Crystal	Space group	System	experimental value	Method	Remark	Result
tetragonal InAg5F8	I-4	neutral F_i, 28 atoms/cell	-	DFT (PBEsol)	-	computed largest eigenvalue gap in the neighborhood of the Fermi level 0.201 eV; computed electronic gap between occupied and empty levels 0.000 eV
hexagonal Re2Lu	P63/mmc	-	-	HSEsol	-	density of states N(E) averaged over approximately EF ± 0.4 eV 0.513 states/eV per atom
ScTa2VRu4	P4/mmm	-	-	rMS-RPBEl	-	net magnetization 0.22 μB/atom
monoclinic ordered In0.4Al0.6P0.2As0.8	Cm	-	-	DFT (PBEsol)	-	electron effective mass m* 0.08 m₀
LaYbH2O4	Pm	-	-	DFT (r2SCAN)	-	electron effective mass m* 0.56 m₀
Hf4ZrCu	P4/mmm	-	-	DFT (PBEsol)	-	atomic volume 19.9 Å³/atom
orthorhombic AlNiRhY2 (100)	Imm2	d_slab = 4.1 Å	-	mBEEF	doubtful: it includes the strain energy of another functional's geometry	surface formation energy 1.29 J m⁻²
monoclinic Ti8N3O	C2/m	-	-	vdW-DF3-opt2	-	density of states N(E) averaged over approximately EF ± 0.4 eV 0.768 states/eV per atom
tetragonal AuMgBa2	P4/mmm	-	-	PET-OMat-S (machine-learned potential)	-	lowest optical phonon frequency at Γ (imaginary shown as negative) 49.04 1/cm
orthorhombic Zn2HgS3	Imm2	-	-	DFT (PBEsol)	-	atomic volume 21.1 Å³/atom
trigonal MoNb2ZrS8	P3m1	Ta_Nb (site 1 of 2), 1 out of 6	-	rVV10	-	lattice constant a 3.391 Å; lattice constant c 24.62 Å; doped-site bond distance d_avg, averaged over the 6 nearest neighbours 2.500 Å; atomic volume change ΔΩ/Ω0 -0.050 %
tetragonal AlRh2Mg (110)	P4/mmm	d_slab = 6.4 Å	-	WC	doubtful: it includes the strain energy of another functional's geometry	surface formation energy 2.16 J m⁻²
orthorhombic scandium monogermanide (ScGe)	Pnma	-	-	r2SCAN+SOC	-	density of states N(E) averaged over approximately EF ± 0.2 eV 0.423 states/eV per atom
orthorhombic Ni4Pt8V3Ta	I222	-	-	DFT (r2SCAN)	-	mean interatomic distance between vanadium and its 12 nearest neighbouring atoms 2.690 Å
monoclinic Zr5C4N	C2/m	neutral V_Zr (site 3 of 3), 30 atoms/cell	-	DFT (r2SCAN)	-	mean outward relaxation of the nearest neighbours around the defect 0.143 Å; greatest distance moved by any host atom 0.153 Å
TiMnIrGe	F-43m	(110) surface, 10.5 Å film	-	DFT (PBEsol)	-	computed band gap 0.00 eV
SiSn	I213	-	-	r2SCAN+rVV10	-	density of states N(E) averaged over approximately EF ± 0.2 eV 0.350 states/eV per atom
cubic Sc7Y	Fm-3m	La_Y, 1 out of 4	-	MACE-MPA-0 (machine-learned potential)	-	substitution energy 0.06 eV
orthorhombic Pt2MoSi3	Pmc21	neutral Pt_Si (next to 4 Mo and 2 Pt), 24 atoms/cell	-	DFT (PBEsol)	-	density of states N(E) averaged over approximately EF ± 0.4 eV 0.356 states/eV per atom
SrPtAuIn	R3m	Zn substituting for In, 1 in 8	-	DFT (r2SCAN)	-	lattice constant a 4.648 Å; lattice constant c 15.66 Å; doped-site bond distance d_avg, averaged over the 6 nearest neighbours 2.677 Å; atomic volume change ΔΩ/Ω0 -0.999 %
rhombohedral GaZr2C (11-20)	R3m	d_slab = 8.2 Å	-	DFT (PBEsol)	-	workfunction 2.86 eV
orthorhombic RuYSi	Pnma	-	-	DFT (r2SCAN)	-	atomic volume 17.9 Å³/atom
Cd5ZnS2Te4	P1	neutral O interstitial, 24-atom cell, from the pure elements	-	r2SCAN+D4	-	formation enthalpy -0.60 eV
LiP	P21/c	-	a = 5.582, b = 4.94, c = 10.255 Å (on the paper's own axes)	DFT (r2SCAN)	-	lattice constant a 5.599 Å; lattice parameter b 4.948 Å; lattice constant c 10.24 Å